Q: What does PET-OMat-S (machine-learned potential) give for Sn6SbAs3 [R-3m]?
A: The G_VRH is 5.35 GPa, the Young's modulus E in the Hill approximation is 15.26 GPa, the elastic stiffness coefficient c11 is 44.59 GPa, the elastic stiffness coefficient c12 is 34.93 GPa, the elastic stiffness coefficient c13 is 25.81 GPa and the elastic stiffness coefficient c33 is 44.93 GPa.

Task: estimate the PET-OMat-S (machine-learned potential) result for ZrO2 [Pca21].
Answer: G_VRH 96.76 GPa, Young's modulus E in the Hill approximation 248.3 GPa, relative energy (rutile phase = 0) -18.99 meV per atom, Poisson's ratio from the Hill-averaged bulk and shear moduli 0.283, longitudinal sound speed in the polycrystalline material 7.374 km/s and aggregate shear-wave velocity VS 4.056 km/s
Experiment gives ZrO2 (phase not stated) a shear modulus of 95 GPa (ceramic, 298 K, dense, CaO-stabilised), a Young's modulus of 190 GPa (298 K), a Poisson's ratio of 0.3 (ceramic), a longitudinal speed of sound of 7020 m/s (ceramic, sample density 5.70 g/cm3) and a transverse speed of sound of 3.66 km/s (ceramic, sample density 5.70 g/cm3).

Task: estimate the PBEsol+SOC result for rock-salt KCl [Fm-3m].
Answer: G_VRH 10.00 GPa, Young's modulus E in the Hill approximation 25.45 GPa, elastic stiffness coefficient c11 43.47 GPa, elastic stiffness coefficient c12 6.17 GPa and elastic stiffness coefficient c44 6.41 GPa
In experiments on KCl (Fm-3m), the shear modulus is 10.5 GPa (isotropic-solid value), the Young's modulus is 24.25 GPa (NaCl structure, polycrystal, 298 K, Voigt-Reuss-Hill average of single-crystal constants, from single-crystal elastic constants), the C11 is 40.5 GPa (298 K, isothermal), the C12 is 6.9 GPa (sylvite, single crystal, 298 K) and the C44 is 6.6 GPa (NaCl structure, at very low temperature).

Task: estimate the DFT (r2SCAN) result for TiGe [F-43m] (on the lattice of SnGe).
Answer: G_VRH 6.19 GPa, Young's modulus E in the Hill approximation 17.53 GPa, elastic stiffness coefficient c11 39.21 GPa, elastic stiffness coefficient c12 32.04 GPa and elastic stiffness coefficient c44 8.93 GPa

Q: What does PET-MAD-S 1.6 (machine-learned potential) give for Zr2Nb2Si3Ge [Pm]?
A: The G_VRH is 90.07 GPa, the Young's modulus E in the Hill approximation is 225.6 GPa, the Poisson's ratio from the Hill-averaged bulk and shear moduli is 0.252, the longitudinal sound speed in the polycrystalline material is 6.444 km/s, the aggregate shear-wave velocity VS is 3.709 km/s and the θD from elastic constants is 480.3 K.

Q: What does PET-OMAD-S (machine-learned potential) give for AuGaBi2 [P4/mmm]?
A: The G_VRH is 8.16 GPa, the Young's modulus E in the Hill approximation is 23.59 GPa, the elastic stiffness coefficient c11 is 78.41 GPa, the elastic stiffness coefficient c12 is 69.86 GPa, the elastic stiffness coefficient c13 is 67.55 GPa and the elastic stiffness coefficient c33 is 75.40 GPa.

Q: What does DFT (PBE) give for ZrSiC2 [P3m1] (remark: doubtful: the cell is unstable against strain in DFT)?
A: The G_VRH is 31.32 GPa, the Young's modulus E in the Hill approximation is 88.15 GPa, the elastic stiffness coefficient c11 is 270.5 GPa, the elastic stiffness coefficient c12 is 90.13 GPa, the elastic stiffness coefficient c13 is 96.83 GPa and the elastic stiffness coefficient c33 is 322.6 GPa.

Task: estimate the DFT (r2SCAN) result for Sn3S2Se [P-3m1].
Answer: G_VRH 31.68 GPa, Young's modulus E in the Hill approximation 79.97 GPa, elastic stiffness coefficient c11 96.03 GPa, elastic stiffness coefficient c12 29.79 GPa, elastic stiffness coefficient c13 42.62 GPa and elastic stiffness coefficient c33 81.86 GPa

Task: estimate the PET-OMat-S+D3(BJ) (machine-learned potential) result for β-Sn3N4 [P63/m].
Answer: G_VRH 21.37 GPa, Young's modulus E in the Hill approximation 60.30 GPa, elastic stiffness coefficient c11 147.0 GPa, elastic stiffness coefficient c12 104.0 GPa, elastic stiffness coefficient c13 68.45 GPa and elastic stiffness coefficient c33 244.2 GPa
When Sn3N4 (γ, spinel, Fd-3m) is measured, the shear modulus is 64 GPa (nanoindentation).

Task: estimate the PW91 result for cubic GaSb.
Answer: G_VRH 29.07 GPa, Young's modulus E in the Hill approximation 72.16 GPa, elastic stiffness coefficient c11 73.92 GPa, elastic stiffness coefficient c12 32.76 GPa, elastic stiffness coefficient c44 36.63 GPa and Poisson's ratio from the Hill-averaged bulk and shear moduli 0.241
Experimentally, GaSb (F-43m) has a shear modulus of 34 GPa (polycrystal, 298 K), a Young's modulus of 88 GPa (zincblende, isotropic polycrystal average), a C11 of 88.4 GPa (at 298 K, from ultrasonic wave velocities), a C12 of 40.23 GPa (single crystal, 300 K), a C44 of 43.3 GPa (zincblende, single crystal) and a Poisson's ratio of 0.3 (sphalerite).

Q: What does DFT (LDA) give for Ga3As2Sb [I-4m2]?
A: The G_VRH is 40.22 GPa, the Young's modulus E in the Hill approximation is 100.2 GPa, the elastic stiffness coefficient c11 is 126.2 GPa, the elastic stiffness coefficient c12 is 24.88 GPa, the elastic stiffness coefficient c13 is 46.68 GPa and the elastic stiffness coefficient c33 is 102.6 GPa.

Q: What does SevenNet-0 (machine-learned potential) give for ordered GaP0.75As0.25 [Cm]?
A: The G_VRH is 29.68 GPa and the Young's modulus E in the Hill approximation is 78.20 GPa.

Task: estimate the DFT (LDA) result for zinc-blende GaP [F-43m].
Answer: G_VRH 56.40 GPa, Young's modulus E in the Hill approximation 139.9 GPa, elastic stiffness coefficient c11 142.8 GPa, elastic stiffness coefficient c12 63.50 GPa and elastic stiffness coefficient c44 71.38 GPa
In the lab, it shows a shear modulus of 58 GPa (zincblende, isotropic polycrystal average), a Young's modulus of 140 GPa, a C11 of 141.2 GPa (single crystal, 300 K), a C12 of 63.98 GPa (single crystal, 300 K) and a C44 of 70.3 GPa (quoted from Yogurtcu et al. 1981).

Q: What does PET-OMAD-S (machine-learned potential) give for Ca4Cu2PbBi [R-3m]?
A: The G_VRH is 20.81 GPa, the Young's modulus E in the Hill approximation is 53.19 GPa, the elastic stiffness coefficient c11 is 71.25 GPa, the elastic stiffness coefficient c12 is 28.51 GPa, the elastic stiffness coefficient c13 is 25.28 GPa and the elastic stiffness coefficient c33 is 60.44 GPa.

Q: What does PET-OMat-S+D3(BJ) (machine-learned potential) give for BiSbSe3 [C2/m]?
A: The G_VRH is 19.70 GPa and the Young's modulus E in the Hill approximation is 50.39 GPa.

Q: What does PET-OMat-S (machine-learned potential) give for MnFePd6 [Fm-3m]?
A: The G_VRH is 60.71 GPa, the Young's modulus E in the Hill approximation is 160.9 GPa, the elastic stiffness coefficient c11 is 197.5 GPa, the elastic stiffness coefficient c12 is 130.8 GPa and the elastic stiffness coefficient c44 is 90.65 GPa.

Task: estimate the DFT (PBE) result for marcasite-type FeP2.
Answer: G_VRH 154.5 GPa, Young's modulus E in the Hill approximation 360.9 GPa, Poisson's ratio from the Hill-averaged bulk and shear moduli 0.168, longitudinal sound speed in the polycrystalline material 8.681 km/s and aggregate shear-wave velocity VS 5.483 km/s

Q: What does PET-OMat-S (machine-learned potential) give for Co3PdFe3 [R3]?
A: The G_VRH is 45.58 GPa, the Young's modulus E in the Hill approximation is 124.6 GPa, the elastic stiffness coefficient c11 is 248.4 GPa, the elastic stiffness coefficient c12 is 118.7 GPa, the elastic stiffness coefficient c13 is 103.0 GPa and the elastic stiffness coefficient c33 is 260.2 GPa.

Q: What does DFT (r2SCAN) give for pyrite-type RuS2?
A: The G_VRH is 132.1 GPa, the Young's modulus E in the Hill approximation is 319.6 GPa, the elastic stiffness coefficient c11 is 430.7 GPa, the elastic stiffness coefficient c12 is 59.59 GPa and the elastic stiffness coefficient c44 is 105.0 GPa.

Q: What does GFN1-xTB (tight binding) give for zinc-blende Si0.5Ge0.5?
A: The G_VRH is 39.35 GPa, the Young's modulus E in the Hill approximation is 100.8 GPa, the elastic stiffness coefficient c11 is 114.7 GPa, the elastic stiffness coefficient c12 is 57.27 GPa and the elastic stiffness coefficient c44 is 48.59 GPa.

Task: estimate the r2SCAN+rVV10 result for Y2O3 [Pbcn].
Answer: G_VRH 71.90 GPa and Young's modulus E in the Hill approximation 187.7 GPa
When Y2O3 (Ia-3) is measured, the shear modulus is 67 GPa and the Young's modulus is 169 GPa.

Q: What does MACE-MPA-0 (machine-learned potential) give for Sr2HfTaO6 [P4/mmm]?
A: The G_VRH is 78.34 GPa, the Young's modulus E in the Hill approximation is 202.7 GPa, the elastic stiffness coefficient c11 is 261.1 GPa, the elastic stiffness coefficient c12 is 142.4 GPa, the elastic stiffness coefficient c13 is 85.27 GPa and the elastic stiffness coefficient c33 is 324.9 GPa.

Task: estimate the GFN1-xTB (tight binding) result for In5BP6 [Cm].
Answer: G_VRH 29.34 GPa and Young's modulus E in the Hill approximation 77.62 GPa

Task: estimate the DFT (PBE) result for BaSnSO6 [F-43m].
Answer: G_VRH 86.42 GPa, Young's modulus E in the Hill approximation 208.3 GPa, elastic stiffness coefficient c11 233.6 GPa, elastic stiffness coefficient c12 59.74 GPa, elastic stiffness coefficient c44 86.09 GPa and Poisson's ratio from the Hill-averaged bulk and shear moduli 0.205

Task: estimate the PET-MAD-S 1.6 (machine-learned potential) result for InGaN2 [P-4m2].
Answer: G_VRH 77.56 GPa, Young's modulus E in the Hill approximation 200.4 GPa, elastic stiffness coefficient c11 290.9 GPa, elastic stiffness coefficient c12 57.67 GPa, elastic stiffness coefficient c13 131.2 GPa and elastic stiffness coefficient c33 224.7 GPa

Q: What does DFT (PBEsol) give for CaTiO3 [Pm-3m] (on the lattice of SrTiO3)?
A: The G_VRH is 99.75 GPa, the Young's modulus E in the Hill approximation is 247.4 GPa, the elastic stiffness coefficient c11 is 306.0 GPa, the elastic stiffness coefficient c12 is 85.26 GPa and the elastic stiffness coefficient c44 is 93.25 GPa.
Experimentally, unstrained CaTiO3 (perovskite, Pnma) has a shear modulus of 104 GPa.

Task: estimate the PET-MAD-S 1.6 (machine-learned potential) result for rutile SnO2 [P42/mnm].
Answer: G_VRH 98.51 GPa, Young's modulus E in the Hill approximation 254.1 GPa, elastic stiffness coefficient c11 251.6 GPa, elastic stiffness coefficient c12 166.7 GPa, elastic stiffness coefficient c13 146.6 GPa and elastic stiffness coefficient c33 424.6 GPa
In the lab, it shows a shear modulus of 101.8 GPa (single crystal, average of measured elastic constants), a Young's modulus of 263 GPa (298 K), a C11 of 261.7 GPa (cassiterite (rutile structure), 298 K), a C12 of 177 GPa (single crystal, ultrasonic pulse superposition), a C13 of 156 GPa (single crystal, ultrasonic pulse superposition) and a C33 of 449.6 GPa (single crystal).

Task: estimate the SevenNet-l3i5 (machine-learned potential) result for Li2NbTaO6 [R-3].
Answer: G_VRH 85.07 GPa, Young's modulus E in the Hill approximation 211.6 GPa, elastic stiffness coefficient c11 244.7 GPa, elastic stiffness coefficient c12 58.94 GPa, elastic stiffness coefficient c13 97.70 GPa and elastic stiffness coefficient c33 244.5 GPa

Q: What does MACE-MPA-0 (machine-learned potential) give for Y2SnSiO7 [Cm]?
A: The G_VRH is 37.15 GPa, the Young's modulus E in the Hill approximation is 98.93 GPa, the Poisson's ratio from the Hill-averaged bulk and shear moduli is 0.332, the longitudinal sound speed in the polycrystalline material is 5.748 km/s, the aggregate shear-wave velocity VS is 2.885 km/s and the θD from elastic constants is 392.7 K.

Q: What does PET-OMat-S (machine-learned potential) give for TiVSi4 [Amm2]?
A: The G_VRH is 83.52 GPa, the Young's modulus E in the Hill approximation is 209.5 GPa, the Poisson's ratio from the Hill-averaged bulk and shear moduli is 0.254, the longitudinal sound speed in the polycrystalline material is 7.717 km/s, the aggregate shear-wave velocity VS is 4.430 km/s and the θD from elastic constants is 611.8 K.

Q: What does PET-OMat-S (machine-learned potential) give for CuMnOS [Pm] (remark: doubtful)?
A: The G_VRH is 20.14 GPa, the Young's modulus E in the Hill approximation is 55.55 GPa, the highest Γ-point phonon frequency of the simulation cell is 443.7 cm-1, the Poisson's ratio from the Hill-averaged bulk and shear moduli is 0.379, the longitudinal sound speed in the polycrystalline material is 4.700 km/s and the aggregate shear-wave velocity VS is 2.073 km/s.

Q: What does SevenNet-0 (machine-learned potential) give for Ba3CdSb2O9 [P-3m1]?
A: The G_VRH is 59.30 GPa, the Young's modulus E in the Hill approximation is 151.3 GPa, the elastic stiffness coefficient c11 is 195.5 GPa, the elastic stiffness coefficient c12 is 70.45 GPa, the elastic stiffness coefficient c13 is 70.29 GPa and the elastic stiffness coefficient c33 is 197.3 GPa.